DFT results

With HSE06 hybrid DFT, we obtain for Fe1 Rb1 Se2 [C2/c, No. 15] a theoretical energy band gap of 2.15 eV. With HSE06 hybrid DFT, we obtain for Pb2 Se2 Sn1 Te1 [P3m1, No. 156] a theoretical energy band gap of 0.57 eV. With HISS, we obtain for Au1 Ta4 [I4/m, No. 87] (+2% (110) biaxial strain) a theoretical energy band gap of 0.00 eV. Calculations on Ag1 Ni2 Sn1 [P6<sub>3</sub>/mmc, No. 194] with HSE06 hybrid DFT yield a theoretical energy band gap of 0.00 eV. With AM05, we obtain for Sc2Se3 [Pnma] (remark: doubtful: the gap is so narrow that the bands may be crossed or inverted) a theoretical energy band gap of 0.07 eV. In the lab, Sc2Se3 (Fddd) shows a band gap of 2.13 eV. Calculations on Mn1 Nb2 Pt4 V1 [Cmmm, No. 65] with HSE06 hybrid DFT yield a theoretical energy band gap of 0.00 eV. With HSE06 hybrid DFT, we obtain for 8H-SiC (P = 7.5 GPa) a theoretical energy band gap of 2.68 eV. Experimentally, SiC (8-layer polytype, P63mc) at ambient pressure has a band gap of 2.8 eV (optical). Calculations on Al1 O6 Pb1 Sr1 Ta1 [F-43m, No. 216] with vdW-DF2 yield a theoretical energy band gap of 3.34 eV. With HISS, we obtain for Hf3IrAl3Si2 [P-62m] a theoretical energy band gap of 0.00 eV. With LAK, we obtain for Ba2 Cr1 O5 S1 Ta1 [I4mm, No. 107] (remark: not the ground state) a theoretical energy band gap of 1.76 eV. Calculations on Li2O [Pnma] (+2.4% biaxial strain in the (001) plane, other dimensions held) with AM05 yield a theoretical energy band gap of 5.41 eV. Experiment gives unstrained Li2O (Fm-3m) a band gap of 8.0 eV. Calculations on Mg6IrRh2Cu3 [C2/m] with HSE06 hybrid DFT yield a theoretical energy band gap of 0.00 eV. With PBEsol+DMFT, we obtain for Co8 Cr1 Mo1 [P4/m, No. 83] a theoretical energy band gap of 0.00 eV. With DFT-LDA, we obtain for Cu1 Ir1 La1 Zn1 [R3m, No. 160] a theoretical energy band gap of 0.00 eV. Calculations on Al1 P1 Si1 [P3m1, No. 156] with SCAN+rVV10 yield a theoretical energy band gap of 1.28 eV. Calculations on NaCl-type LaN with evGW@r2SCAN yield a theoretical energy band gap of 0.27 eV. Calculations on ordered Mg<sub>0.5</sub>Zn<sub>0.5</sub>O [P-4m2, No. 115] (uniaxial strain ε = -1% along [001]) with HSE06 hybrid DFT yield a theoretical energy band gap of 3.70 eV. Experimentally, Mg0.5Zn0.5O (alloy) has a band gap of 4.5 eV (film). Calculations on ordered Mg<sub>0.25</sub>Zn<sub>0.75</sub>O [I4/mmm, No. 139] with HSE06 hybrid DFT yield a theoretical energy band gap of 3.08 eV. Experimentally, Mg0.25Zn0.75O (alloy, wurtzite, P63mc) has a band gap of 3.8 eV (film, 300 K, optical absorption). Calculations on Cu1 Ti4 Zr1 [P4/mmm, No. 123] with DFT-LDA yield a theoretical energy band gap of 0.00 eV. Calculations on ordered GeS<sub>0.2</sub>Se<sub>0.8</sub> [C2/m, No. 12] with HSE06 hybrid DFT yield a theoretical energy band gap of 0.16 eV. Calculations on α-AgGaO<sub>2</sub> [R-3m, No. 166] with HSE06 hybrid DFT yield a theoretical energy band gap of 2.04 eV. In experiments on it, the band gap is 2.5 eV (3-layer polytype, powder, diffuse reflectance). Calculations on Al2 Ga1 Pd1 Sr2 [P-6m2, No. 187] with r2SCAN meta-GGA yield a theoretical energy band gap of 0.00 eV. Calculations on Br6 Na2 Ru1 [R-3, No. 148] with HSE06 hybrid DFT (remark: doubtful) yield a theoretical energy band gap of 1.49 eV. With r2SCAN0, we obtain for rutile SnO<sub>2</sub> [P4<sub>2</sub>/mnm, No. 136] (under biaxial strain of -3.6% in the (100) plane, other dimensions fixed) a theoretical energy band gap of 5.46 eV. Experiment gives unstrained SnO2 (rutile, P42/mnm) a band gap of 3.7 eV (0 K). Calculations on Na7NbO6 [R3] with GW (G0W0 from r2SCAN) yield a theoretical energy band gap of 4.82 eV. With r2SCAN+rVV10, we obtain for Ga1 Hf1 Zr1 [P6<sub>3</sub>/mmc, No. 194] a theoretical energy band gap of 0.00 eV. Calculations on Ag2 Ba2 La2 S5 Se1 [Cm, No. 8] (in the unit cell of Sr<sub>2</sub>La<sub>2</sub>Ag<sub>2</sub>SeS<sub>5</sub>) with DFT (PBEsol) yield a theoretical energy band gap of 0.87 eV. Calculations on Na2 O5 Ti2 [C2/m, No. 12] with r2SCAN meta-GGA yield a theoretical energy band gap of 3.62 eV. Calculations on ZrMoN [P4/nmm] with SG4 yield a theoretical energy band gap of 0.00 eV. Calculations on Au3 Ir1 [I4/mmm, No. 139] with LDA+SOC yield a theoretical energy band gap of 0.00 eV. With DFT-LDA, we obtain for In1 O2 Pd1 [R-3m, No. 166] a theoretical energy band gap of 0.00 eV. With HSE06 hybrid DFT, we obtain for Hf2 Pt9 Ti1 [P-3m1, No. 164] (-1.5% (0001) biaxial strain) a theoretical energy band gap of 0.00 eV.